As measured, SnSe2 (P-3m1) has a volume of 25.74 Å³/atom (diffraction). PET-MAD-S 1.6+D3(BJ) (machine-learned potential) predicts that 1T-tin diselenide (space group #164) has a cell volume per atom of 26.1 Å^3/atom. PBEsol gives Ag2 Cu5 Mn3 (space group #123) a formation energy from the elements of 0.22 eV/atom. PBEsol predicts that Ni1 Pd1 Pt2 Si4 (space group #6) (under biaxial strain of -1% in the (001) plane) has a distance from silicon to the furthest atom in its first coordination sphere of 2.678 Å and a (001) out-of-plane strain of 1.044 %. HSEsol predicts that a sheet of HfTi2Se6 (+2.4% uniaxial strain in its plane, at right angles to a shortest lattice vector) (remark: doubtful: the step to a band edge, which was taken from another method's bands, may not hold here) has a calculated minimum direct energy gap of 0.685 eV. MACE-MPA-0 (machine-learned potential) gives N3 Ta1 W2 (space group #190) (under biaxial strain of -1.2% in the (0001) plane) a strain energy of 8.721 meV per atom and a ⟨σ∥⟩ (tension positive) of -11.87 GPa. r2SCAN predicts that Al4PAs3 (space group Amm2) has a calculated minimum direct energy gap of 1.775 eV. LDA predicts that Mg1 Sb2 Sn1 (space group #160) (remark: doubtful) has a D(E) averaged from about 0.2 eV below to about 0.2 eV above EF of 0.185 states/eV per atom. PBEsol gives La1 Ni1 O4 Sr1 (space group #63) a D(E) averaged from about 0.4 eV below to about 0.4 eV above EF of 0.206 states/eV per atom. r2SCAN+rVV10 gives a 2D sheet of ordered Sn0.5Ge0.5Se (biaxial in-plane strain ε = +4.5%) a calculated electronic band gap of 1.49 eV. PBE+D3(BJ) predicts that Se1 Te1 W1 (space group #186) has a cell volume per atom of 21.8 Å^3/atom. PBE gives B2 Na4 O5 (space group #15) (under biaxial strain of +2% in the (100) plane) a distance from oxygen to the furthest atom in its first coordination sphere of 1.448 Å and a (100) out-of-plane strain of -1.530 %. PET-OMat-S (machine-learned potential) predicts that ordered Ga0.5Al0.5N (space group #31) ([100] axis strained uniaxially by +2.4%) has a cell volume per atom of 11.3 Å^3/atom. PET-OMAD-S+D3(BJ) (machine-learned potential) predicts that ordered Mg0.5Zn0.5Se (space group #156) (under biaxial strain of -1.6% in the (0001) plane) (remark: without LO-TO splitting) has a highest optical phonon frequency at Γ of 314 cm-1. PBE gives ordered Ge0.1Si0.9 (space group #82) a hole effective mass mh* harmonically averaged over directions of 0.211 m0. PBE+D3(BJ) gives Mo2 Re1 S6 (space group #156) a cell volume per atom of 17.1 Å^3/atom. PBE+U predicts that CuGeVO4 (space group Cmcm) has a cell volume per atom of 11.3 Å^3/atom. SevenNet-0 (machine-learned potential) predicts that Cd1 Mg1 O4 Zn2 (space group #111) has a cell volume per atom of 13.5 Å^3/atom. In experiments on Pt (Fm-3m), the density is 21.37 g/cm³ (fcc, 293 K) and a = 3.924 Å (fcc, 298 K). PBE gives face-centered cubic platinum a theoretical density of 20.74 g/cm^3, a mean nearest-neighbour distance of 2.806 Å, an a-axis length of 3.968 Å and a Pt-site bond length averaged over the 12 nearest neighbours of 2.806 Å. MACE-MPA-0 (machine-learned potential) gives NaTl-type LiZn (space group Fd-3m) a formation energy from the elements of -0.22 eV/atom. LDA gives Al1 In1 S4 Zn1 (space group #82) an effective mass of electrons of 0.23 m0. r2SCAN gives ordered Ge0.125Si0.875 (space group #6) ([001] axis strained uniaxially by +2.4%) a distance from germanium to the furthest atom in its first coordination sphere of 2.422 Å and a mean strain normal to the load axis of -0.403 %. PBEsol gives Ba3 Hf1 O9 Zr2 (space group #65) (+3.6% [100]/[001] shear strain) a strain energy of 5.243 meV per atom and a shearing stress (τ) of 3.202 GPa. TASK gives Ga1 In1 P1 Sb1 (space group #25) (under biaxial strain of -0.8% in the (001) plane) a calculated minimum direct energy gap of 0.351 eV. PBE predicts that V4Co2C (space group Fd-3m) has a largest local magnetic moment (spin contribution) of 0.450 μB. PBEsol predicts that cubic LaAlO3 (space group Pm-3m) (+2.4% biaxial strain in the (001) plane) has a strain energy of 13.87 meV per atom and a ⟨σ∥⟩ (tension positive) of 8.529 GPa. In experiments on ZnSnO3 (R-3) at ambient pressure, the optical gap is 3.7 eV (at an unstated temperature, by optical absorption). PBEsol gives zinc metastannate (space group #155) (external pressure of 5 GPa) a calculated minimum direct energy gap of 1.317 eV. r2SCAN gives C1 N3 Nb2 V2 (space group #44) (uniaxial [001] strain of +3%, laterally clamped) a D(E) averaged from about 0.2 eV below to about 0.2 eV above EF of 0.509 states/eV per atom, a strain energy of 14.56 meV per atom and a uniaxial stress σ (positive in tension) of 15.36 GPa. SevenNet-l3i5 (machine-learned potential) gives Al1 Ga2 N4 Sc1 (space group #111) an elastic stiffness coefficient c44 of 99.93 GPa. PET-OMat-S (machine-learned potential) predicts that In3Ga3P2As4 (space group Cm) has a formation energy from the elements of -0.26 eV/atom. SevenNet-0+D3(BJ) (machine-learned potential) predicts that CaSrTi2O6 (space group P4/mmm) has a cell volume per atom of 11.8 Å^3/atom. In the lab, SnS2 (P-3m1) shows a formation enthalpy of -154 kJ/mol, or -0.532 eV/atom (298 K). r2SCAN gives tin disulfide (space group #136) (remark: doubtful: it includes the strain energy of another functional's geometry) a formation energy from the elements of -0.35 eV/atom. PBEsol gives Pt5 Y1 (space group #191) a formation energy from the elements of -0.65 eV/atom.